Calculated properties

Compound	Symmetry	System	Theory	Remark	Result	observed
cubic Cs2TaI6(111) surface	Fm-3m, No. 225	6.6 Å thick	PET-OMat-S (machine-learned potential)	-	E_surf 0.03 J m-2	-
orthorhombic K2CuVSe4	Fddd, No. 70	-	PET-OMat-S (machine-learned potential)	-	mean atomic volume 28.5 Å³/atom	volume 27.39 Å³/atom (293 K, diffraction)
Pd4CuIn	C2/m	(110) surface, 10.4 Å film	PET-MAD-S 1.6 (machine-learned potential)	-	E_surf 1.67 J m-2	-
Co3Pt2Al	-	(110) film, about 8 Å thick ({110} on the underlying tetragonal axes), with Cu for the outermost Al	r2SCAN	-	N(E) within ~0.2 eV of EF 0.752 states/eV per atom; spin polarization ratio near the Fermi energy -41.01 %; maximum atom-resolved spin moment 2.217 μ_B	-
SrPd4Si4	I4/m	(100) surface, 8.3 Å film	HSE06	-	calculated bandgap energy 0.00 eV	-
tetragonal Fe2PtPdNi2(110) surface	P4/mmm, No. 123	11.1 Å thick	r²SCAN+rVV10	-	net spin moment 1.41 μB per atom	-
Rb2FeH4	I4/mmm	-	r2SCAN	-	theoretical density 2.608 g/cc; average nearest-neighbour interatomic distance 2.008 Å; cell length a 6.208 Å; cell parameter along the c axis 7.627 Å; average distance between Rb and its 8 nearest neighbours 2.962 Å	-
monoclinic Ti5Mo3C2N2	C2, No. 5	B_C defect (next to 3 Mo and 3 Ti), 1 in every 6 substituted	r2SCAN	-	substitution energy E_sub 0.69 eV	-
rhombohedral CdSn3Se4(10-10) surface	R-3m, No. 166	6.0 Å thick	r2SCAN	-	average nearest-neighbour interatomic distance 2.672 Å; film thickness (nucleus to nucleus) 5.602 Å; minimum nearest-neighbour distance 2.547 Å	-
trigonal Ba3Ru2NiO9	P-3m1, No. 164	Vac_Ba⁰ defect (site 2 of 2), 30 atoms/cell	PBEsol+DMFT	not the ground state	max. long-lived d moment (PM state) 2.250 μ_B; max. instantaneous d moment 2.601 μ_B	-
hexagonal BaSi2	P6/mmm, No. 191	W_Si defect, 1 in every 24 substituted	r²SCAN-L	doubtful: it includes the strain energy of another functional's geometry	substitution energy E_sub 1.43 eV	-
hexagonal FePt5	P-62m, No. 189	-	HSE06	-	net spin moment 0.95 μB per atom	-